First-principles data

rSCAN gives NaI (Fm-3m) an average volume per atom of 33.8 Å^3/atom. Experiment gives it a volume of 33.90 Å³/atom (diffraction).